Simulation summary

We ran r2SCAN meta-GGA on AlB2-type HfB2 (space group P6/mmm) and found that its density is 11.24 g/cc, its mean NN distance is 2.043 Å, its cell length a is 3.134 Å, its unit-cell parameter c is 3.477 Å and its ⟨d_NN⟩ (Hf site, 12-fold coordination) is 2.509 Å. In experiments on it, the density is 11.2 g/cm³ (ceramic, bulk density) and a = 3.142, c = 3.476 Å.

We ran r2SCAN meta-GGA on Nb2Mo5 (space group R-3m, rhombohedral) and found that its density is 9.705 g/cc, its mean NN distance is 2.726 Å, its cell length a is 4.510 Å, its unit-cell parameter c is 19.40 Å and its ⟨d_NN⟩ (Nb site, 14-fold coordination) is 2.954 Å.

We ran DFT (PBEsol) on NiAgSn2 (space group P21/m, monoclinic) and found that its density is 9.019 g/cc, its mean NN distance is 2.671 Å, its cell length a is 5.477 Å, its lattice constant b is 4.063 Å, its unit-cell parameter c is 7.189 Å and its β (conventional cell) is 111.6 degrees.

When Na2SnCl4 (space group Cmmm, orthorhombic) is calculated with DFT (PBEsol), the density is 2.755 g/cc, the mean NN distance is 2.820 Å, the cell length a is 7.915 Å, the lattice constant b is 11.47 Å, the unit-cell parameter c is 4.068 Å and the d_avg (Cl site to first-shell neighbours) is 2.837 Å.

When Zr2Si (dizirconium silicide) (space group P63/mmc, hexagonal) is calculated with r2SCAN meta-GGA, the density is 6.151 g/cc, the mean NN distance is 2.797 Å, the cell length a is 4.792 Å, the unit-cell parameter c is 5.716 Å and the minimum distance from Zr to any other atom is 2.767 Å. Experiment gives Zr2Si (C16, I4/mcm) a density of 5.96 g/cm³ (calculated from X-ray cell).

We ran r2SCAN meta-GGA on Sr2RhAl (space group R3m, rhombohedral) and found that its density is 3.812 g/cc, its mean NN distance is 2.884 Å, its cell length a is 4.269 Å, its unit-cell parameter c is 25.27 Å and its ⟨d_NN⟩ (Rh site, 3-fold coordination) is 2.464 Å.

When Lu2Os2O7 (space group Fd-3m) is calculated with r2SCAN meta-GGA, the density is 10.78 g/cc, the mean NN distance is 2.066 Å, the cell length a is 10.13 Å and the ⟨d_NN⟩ (Os site, 6-fold coordination) is 2.019 Å.

We ran HSE06 hybrid DFT on RbPbBr3 (space group R-3c) and found that its density is 4.418 g/cc, its mean NN distance is 3.102 Å, its cell length a is 8.357 Å, its unit-cell parameter c is 19.85 Å and its ⟨d_NN⟩ (Rb site, 3-fold coordination) is 3.453 Å.

When Fe5Sn (space group C2/m) (no spin) is calculated with r2SCAN meta-GGA, the density is 9.495 g/cc and the mean NN distance is 2.370 Å.

When Nb5Mn4Rh (space group P4/mmm, tetragonal) is calculated with r2SCAN meta-GGA, the density is 8.982 g/cc, the mean NN distance is 2.646 Å, the cell length a is 3.053 Å, the unit-cell parameter c is 15.62 Å and the ⟨d_NN⟩ (Rh site, 14-fold coordination) is 2.916 Å.

When Ta6AlGa (space group P-4m2, tetragonal) is calculated with r2SCAN meta-GGA, the density is 14.18 g/cc, the mean NN distance is 2.657 Å, the cell length a is 5.173 Å, the unit-cell parameter c is 10.35 Å and the d_avg (Ta site to first-shell neighbours) is 3.001 Å.

We ran r2SCAN meta-GGA on LaHf5N4 (space group C2/m) and found that its density is 11.89 g/cc, its mean NN distance is 2.207 Å, its cell length a is 14.02 Å, its lattice constant b is 3.282 Å, its unit-cell parameter c is 6.840 Å and its β (conventional cell) is 105.1 degrees.

We ran DFT (PBEsol) on UAuP2 (space group I4/mmm, tetragonal) and found that its density is 12.14 g/cc, its mean NN distance is 2.734 Å, its cell length a is 3.876 Å, its unit-cell parameter c is 18.10 Å and its ⟨d_NN⟩ (Au site, 8-fold coordination) is 2.759 Å.

We ran r2SCAN meta-GGA on Mg2Hg3Te5 (space group I-4m2, tetragonal) and found that its density is 6.147 g/cc, its mean NN distance is 2.815 Å, its cell length a is 4.642 Å, its unit-cell parameter c is 32.31 Å and its ⟨d_NN⟩ (Te site, 4-fold coordination) is 2.828 Å.

We ran r2SCAN meta-GGA on IrSbTe (space group Pmn21, orthorhombic) and found that its density is 10.52 g/cc, its mean NN distance is 2.637 Å, its cell length a is 4.070 Å, its lattice constant b is 5.319 Å, its unit-cell parameter c is 6.436 Å and its ⟨d_NN⟩ (Sb site, 4-fold coordination) is 2.699 Å. As measured, IrSbTe (pyrite type, P213) has a density of 11.2 g/cm³ (298 K, ordered, X-ray density).

When Hf5Zn4Al (space group P4/mmm, tetragonal) is calculated with r2SCAN meta-GGA, the density is 11.00 g/cc, the mean NN distance is 2.841 Å, the cell length a is 3.237 Å and the d_avg (Hf site to first-shell neighbours) is 2.961 Å.

When HfTi2S6 (space group C2/m, monoclinic) is calculated with r2SCAN+D3(BJ), the density is 4.273 g/cc, the mean NN distance is 2.428 Å, the cell length a is 12.99 Å, the lattice constant b is 3.487 Å, the unit-cell parameter c is 8.335 Å and the β (conventional cell) is 106.1 degrees.

When InGaSe2 (space group Imma) is calculated with r2SCAN meta-GGA, the density is 6.142 g/cc, the mean NN distance is 2.839 Å, the cell length a is 8.063 Å, the lattice constant b is 11.41 Å and the unit-cell parameter c is 8.050 Å.

We ran r2SCAN+rVV10 on Ta4MoS10 (space group R3m, rhombohedral) and found that its density is 6.568 g/cc, its mean NN distance is 2.456 Å, its cell length a is 3.296 Å, its unit-cell parameter c is 91.93 Å and its ⟨d_NN⟩ (S site, 3-fold coordination) is 2.456 Å.

When ZnCd3S4 (space group I-42m, tetragonal) is calculated with HSE06 hybrid DFT, the density is 4.589 g/cc, the mean NN distance is 2.432 Å, the cell length a is 5.775 Å, the unit-cell parameter c is 11.52 Å and the ⟨d_NN⟩ (Zn site, 4-fold coordination) is 2.363 Å.

When Mg3Cu2Hg2P4 (space group P-3m1, trigonal) is calculated with r2SCAN meta-GGA, the density is 6.188 g/cc, the mean NN distance is 2.542 Å, the cell length a is 3.991 Å, the unit-cell parameter c is 14.11 Å and the ⟨d_NN⟩ (Hg site, 7-fold coordination) is 2.893 Å.

When K3RbPbP2 (space group R3m) is calculated with r2SCAN meta-GGA, the density is 2.831 g/cc, the mean NN distance is 3.098 Å, the cell length a is 5.700 Å, the unit-cell parameter c is 29.51 Å and the ⟨d_NN⟩ (Pb site, 2-fold coordination) is 2.664 Å.

We ran HSE06+D3 on HfSn2PtSe8 (space group P2/m, monoclinic) and found that its density is 6.712 g/cc, its mean NN distance is 2.583 Å, its cell length a is 6.303 Å, its lattice constant b is 7.449 Å, its unit-cell parameter c is 6.548 Å and its β (conventional cell) is 90.54 degrees.

When Ag9Al5In (space group R3, rhombohedral) is calculated with r2SCAN meta-GGA, the density is 7.284 g/cc, the mean NN distance is 2.640 Å, the cell length a is 7.684 Å, the unit-cell parameter c is 16.32 Å and the ⟨d_NN⟩ (In site, 11-fold coordination) is 2.918 Å.

We ran r2SCAN meta-GGA on PdPt (space group Cmmm, orthorhombic) and found that its density is 16.38 g/cc.

We ran r2SCAN meta-GGA on Hf4SiC3 (space group P63/mmc, hexagonal) and found that its density is 11.57 g/cc, its mean NN distance is 2.332 Å, its cell length a is 3.293 Å, its unit-cell parameter c is 23.79 Å and its ⟨d_NN⟩ (Si site, 12-fold coordination) is 3.045 Å.

We ran r2SCAN meta-GGA on BaLuCuNiO5 (space group P4mm, tetragonal) and found that its density is 7.928 g/cc, its mean NN distance is 2.057 Å, its cell length a is 3.822 Å, its unit-cell parameter c is 7.376 Å and its ⟨d_NN⟩ (Ni site, 5-fold coordination) is 1.930 Å.

We ran HSE06 hybrid DFT on BaGeBr6 (space group Fm-3m, cubic) and found that its density is 3.150 g/cc, its mean NN distance is 2.564 Å, its cell length a is 11.33 Å and its ⟨d_NN⟩ (Ba site, 6-fold coordination) is 3.189 Å.

We ran DFT (PBEsol) on CsRbZnH4 (space group Cmcm, orthorhombic) and found that its density is 4.083 g/cc, its mean NN distance is 2.132 Å, its cell length a is 5.777 Å, its lattice constant b is 14.05 Å, its unit-cell parameter c is 5.769 Å and its ⟨d_NN⟩ (Zn site, 6-fold coordination) is 1.938 Å.

We ran HSE06+D3 on Mg2CdBr6 (space group C2/m, monoclinic) and found that its density is 4.162 g/cc, its mean NN distance is 2.684 Å, its cell length a is 17.12 Å, its lattice constant b is 3.892 Å, its unit-cell parameter c is 7.905 Å and its β (conventional cell) is 104.1 degrees.

We ran r2SCAN meta-GGA on Fe7Pd9 (space group I4/mmm, tetragonal) (remark: not the ground state) and found that its density is 9.934 g/cc, its mean NN distance is 2.606 Å, its cell length a is 8.035 Å, its unit-cell parameter c is 6.984 Å and its ⟨d_NN⟩ (Fe site, 12-fold coordination) is 2.722 Å.

We ran r2SCAN meta-GGA on AlB2-type BaGa2 and found that its density is 5.307 g/cc, its mean NN distance is 2.902 Å, its cell length a is 4.405 Å, its unit-cell parameter c is 5.154 Å and its ⟨d_NN⟩ (Ga site, 3-fold coordination) is 2.543 Å. When it is measured, a = 4.429, c = 5.076 Å (AlB2 type).